compound	space group	lab value	method	result
MoPd4	I4/m	-	r²SCAN	ω_p 4.1 eV; ⟨v_F²⟩^(1/2) 0.31 ×10⁶ m/s; N(E_F) for both spins 1.00 per eV per atom; electron-phonon interaction constant λ_el-ph 0.37; transport e-ph coupling strength (λ_tr) 0.39; phonon energy at which the cumulative transport electron-phonon coupling reaches half its total 18 meV
ScSi3	Cmcm, No. 63	-	r²SCAN	Drude plasma frequency in the a direction 6.1 eV; Drude plasma frequency along b 3.6 eV; plasma energy along the c axis 6.2 eV
W5Nb	Cmmm, No. 65	-	r²SCAN	Drude plasma frequency in the a direction 6.9 eV; Drude plasma frequency along b 6.8 eV; plasma energy along the c axis 6.8 eV
HfRh4Zn2In	P4/mmm	-	r²SCAN	ω_p 3.7 eV; ⟨v_F²⟩^(1/2) 0.65 ×10⁶ m/s; N(E_F) for both spins 0.18 per eV per atom; electron-phonon interaction constant λ_el-ph 0.09; transport e-ph coupling strength (λ_tr) 0.09; phonon energy at which the cumulative transport electron-phonon coupling reaches half its total 16 meV
CaSb2	P21/m, No. 11	-	r²SCAN	ω_p 2.0 eV; ⟨v_F²⟩^(1/2) 0.51 ×10⁶ m/s; logarithmic moment ω_ln of the Eliashberg function 8.0 meV; λ-weighted rms phonon frequency √⟨ω²⟩ 10 meV; λ⟨ω²⟩ 57 meV²; energy below which phonons contribute 50% of the EPC constant λ 7.4 meV
V3AlC2	P63/mmc	-	r²SCAN	ω_p 3.4 eV; ⟨v_F²⟩^(1/2) 0.33 ×10⁶ m/s; logarithmic moment ω_ln of the Eliashberg function 42 meV; λ-weighted rms phonon frequency √⟨ω²⟩ 52 meV; λ⟨ω²⟩ 730 meV²; energy below which phonons contribute 50% of the EPC constant λ 36 meV
CrB-type NiB	-	-	r²SCAN	Drude plasma frequency in the a direction 4.3 eV; Drude plasma frequency along b 5.2 eV; plasma energy along the c axis 5.7 eV
HoPt	Pnma	-	r²SCAN	ω_p 4.1 eV; ⟨v_F²⟩^(1/2) 0.51 ×10⁶ m/s; logarithmic moment ω_ln of the Eliashberg function 9.4 meV; λ-weighted rms phonon frequency √⟨ω²⟩ 11 meV; λ⟨ω²⟩ 34 meV²; energy below which phonons contribute 50% of the EPC constant λ 10 meV
HoRuSi	Pnma	-	r²SCAN	Drude plasma frequency in the a direction 2.1 eV; Drude plasma frequency along b 3.7 eV; plasma energy along the c axis 3.0 eV
GaHf2N	P63/mmc, No. 194	-	r²SCAN	ω_p 4.4 eV; ⟨v_F²⟩^(1/2) 0.63 ×10⁶ m/s; N(E_F) for both spins 0.30 per eV per atom; electron-phonon interaction constant λ_el-ph 0.39; transport e-ph coupling strength (λ_tr) 0.41; phonon energy at which the cumulative transport electron-phonon coupling reaches half its total 16 meV
ZnHf5Sb3	P63/mcm, No. 193	-	PBEsol + SOC	ω_p 2.2 eV; ⟨v_F²⟩^(1/2) 0.30 ×10⁶ m/s; N(E_F) for both spins 0.42 per eV per atom; electron-phonon interaction constant λ_el-ph 0.26; transport e-ph coupling strength (λ_tr) 0.27; phonon energy at which the cumulative transport electron-phonon coupling reaches half its total 12 meV
AuNiHf	I4mm, No. 107	-	PBEsol + SOC	ω_p 4.3 eV; ⟨v_F²⟩^(1/2) 0.54 ×10⁶ m/s; logarithmic moment ω_ln of the Eliashberg function 13 meV; λ-weighted rms phonon frequency √⟨ω²⟩ 15 meV; λ⟨ω²⟩ 52 meV²; energy below which phonons contribute 50% of the EPC constant λ 15 meV
ScNiSi3	Cmmm	-	r²SCAN	Drude plasma frequency in the a direction 5.0 eV; Drude plasma frequency along b 2.6 eV; plasma energy along the c axis 4.7 eV
MgSc2Ge2	P4/mbm, No. 127	-	r²SCAN	Drude plasma frequency in the a direction 2.5 eV; plasma energy along the c axis 3.3 eV
IrPtBa2N2	Pmmm, No. 47	-	r²SCAN	ω_p 4.7 eV; ⟨v_F²⟩^(1/2) 0.78 ×10⁶ m/s; N(E_F) for both spins 0.29 per eV per atom; electron-phonon interaction constant λ_el-ph 0.11; transport e-ph coupling strength (λ_tr) 0.14; phonon energy at which the cumulative transport electron-phonon coupling reaches half its total 22 meV
Al2Mn3Ge	Cmmm, No. 65	-	GGA-PBEsol	plasma frequency per spin channel 2.5 eV; density of states at the Fermi level per spin 0.34 per eV per atom; λ_e-ph (spin-up and spin-down carriers, each) 0.55; transport electron-phonon coupling constant for each spin channel 0.54
Ga3Er	Pm-3m, No. 221	-	r²SCAN	ω_p 7.4 eV; ⟨v_F²⟩^(1/2) 0.94 ×10⁶ m/s; logarithmic moment ω_ln of the Eliashberg function 12 meV; λ-weighted rms phonon frequency √⟨ω²⟩ 14 meV; λ⟨ω²⟩ 140 meV²; energy below which phonons contribute 50% of the EPC constant λ 12 meV
MgPd5P	P4/mmm	-	r²SCAN	ω_p 4.2 eV; ⟨v_F²⟩^(1/2) 0.63 ×10⁶ m/s; N(E_F) for both spins 0.25 per eV per atom; electron-phonon interaction constant λ_el-ph 0.18; transport e-ph coupling strength (λ_tr) 0.18; phonon energy at which the cumulative transport electron-phonon coupling reaches half its total 16 meV
PtSi	I4/mcm, No. 140	PtSi (Pnma): plasma energy = 3.69 eV (film, IR ellipsometry)	PBEsol + SOC	ω_p 2.8 eV; ⟨v_F²⟩^(1/2) 0.62 ×10⁶ m/s; logarithmic moment ω_ln of the Eliashberg function 13 meV; λ-weighted rms phonon frequency √⟨ω²⟩ 25 meV; λ⟨ω²⟩ 120 meV²; energy below which phonons contribute 50% of the EPC constant λ 11 meV
Ti5Ge3C	P63/mcm, No. 193	-	r²SCAN	ω_p 2.7 eV; ⟨v_F²⟩^(1/2) 0.26 ×10⁶ m/s; N(E_F) for both spins 0.60 per eV per atom; electron-phonon interaction constant λ_el-ph 0.47; transport e-ph coupling strength (λ_tr) 0.48; phonon energy at which the cumulative transport electron-phonon coupling reaches half its total 21 meV
YAuAl3	I4mm	-	PBEsol + SOC	Drude plasma frequency in the a direction 4.4 eV; plasma energy along the c axis 3.1 eV
GaBa3Ge3	Imm2, No. 44	-	r²SCAN	Drude plasma frequency in the a direction 3.8 eV; Drude plasma frequency along b 2.0 eV; plasma energy along the c axis 0.82 eV
Pt2LaSrAs2	P-3m1, No. 164	-	PBEsol + SOC	ω_p 3.5 eV; ⟨v_F²⟩^(1/2) 0.60 ×10⁶ m/s; N(E_F) for both spins 0.28 per eV per atom; electron-phonon interaction constant λ_el-ph 0.33; transport e-ph coupling strength (λ_tr) 0.33; phonon energy at which the cumulative transport electron-phonon coupling reaches half its total 9.4 meV
MoWTa4	P4/mmm, No. 123	-	r²SCAN	ω_p 6.7 eV; ⟨v_F²⟩^(1/2) 0.57 ×10⁶ m/s; logarithmic moment ω_ln of the Eliashberg function 12 meV; λ-weighted rms phonon frequency √⟨ω²⟩ 16 meV; λ⟨ω²⟩ 180 meV²; energy below which phonons contribute 50% of the EPC constant λ 15 meV
MoP2	Cmc21, No. 36	-	r²SCAN	ω_p 2.1 eV; ⟨v_F²⟩^(1/2) 0.38 ×10⁶ m/s; logarithmic moment ω_ln of the Eliashberg function 30 meV; λ-weighted rms phonon frequency √⟨ω²⟩ 35 meV; λ⟨ω²⟩ 220 meV²; energy below which phonons contribute 50% of the EPC constant λ 29 meV
Nb4CoSi	P4/mcc	-	r²SCAN	ω_p 2.7 eV; ⟨v_F²⟩^(1/2) 0.22 ×10⁶ m/s; logarithmic moment ω_ln of the Eliashberg function 19 meV; λ-weighted rms phonon frequency √⟨ω²⟩ 22 meV; λ⟨ω²⟩ 340 meV²; energy below which phonons contribute 50% of the EPC constant λ 18 meV
In8Mg3La3	Immm, No. 71	-	r²SCAN	ω_p 3.0 eV; ⟨v_F²⟩^(1/2) 0.51 ×10⁶ m/s; logarithmic moment ω_ln of the Eliashberg function 9.7 meV; λ-weighted rms phonon frequency √⟨ω²⟩ 13 meV; λ⟨ω²⟩ 56 meV²; energy below which phonons contribute 50% of the EPC constant λ 9.7 meV
WC-type RuB	-	-	r²SCAN	ω_p 6.0 eV; ⟨v_F²⟩^(1/2) 0.74 ×10⁶ m/s; N(E_F) for both spins 0.25 per eV per atom; electron-phonon interaction constant λ_el-ph 0.24; transport e-ph coupling strength (λ_tr) 0.24; phonon energy at which the cumulative transport electron-phonon coupling reaches half its total 32 meV
WTa3	Immm, No. 71	-	PBEsol + SOC	ω_p 6.8 eV; ⟨v_F²⟩^(1/2) 0.57 ×10⁶ m/s; N(E_F) for both spins 0.93 per eV per atom; electron-phonon interaction constant λ_el-ph 0.52; transport e-ph coupling strength (λ_tr) 0.48; phonon energy at which the cumulative transport electron-phonon coupling reaches half its total 16 meV
Nb3P	P42/n, No. 86	-	GGA-PBEsol	ω_p 2.0 eV; ⟨v_F²⟩^(1/2) 0.19 ×10⁶ m/s; logarithmic moment ω_ln of the Eliashberg function 19 meV; λ-weighted rms phonon frequency √⟨ω²⟩ 23 meV; λ⟨ω²⟩ 270 meV²; energy below which phonons contribute 50% of the EPC constant λ 20 meV
SmNi2As2	P4/nmm	-	r²SCAN	ω_p 4.0 eV; ⟨v_F²⟩^(1/2) 0.55 ×10⁶ m/s; N(E_F) for both spins 0.33 per eV per atom; electron-phonon interaction constant λ_el-ph 0.48; transport e-ph coupling strength (λ_tr) 0.47; phonon energy at which the cumulative transport electron-phonon coupling reaches half its total 10 meV
Sr2Pd4ZnSi3	P-4m2	-	r²SCAN	ω_p 4.7 eV; ⟨v_F²⟩^(1/2) 0.57 ×10⁶ m/s; N(E_F) for both spins 0.48 per eV per atom; electron-phonon interaction constant λ_el-ph 0.68; transport e-ph coupling strength (λ_tr) 0.75; phonon energy at which the cumulative transport electron-phonon coupling reaches half its total 9.0 meV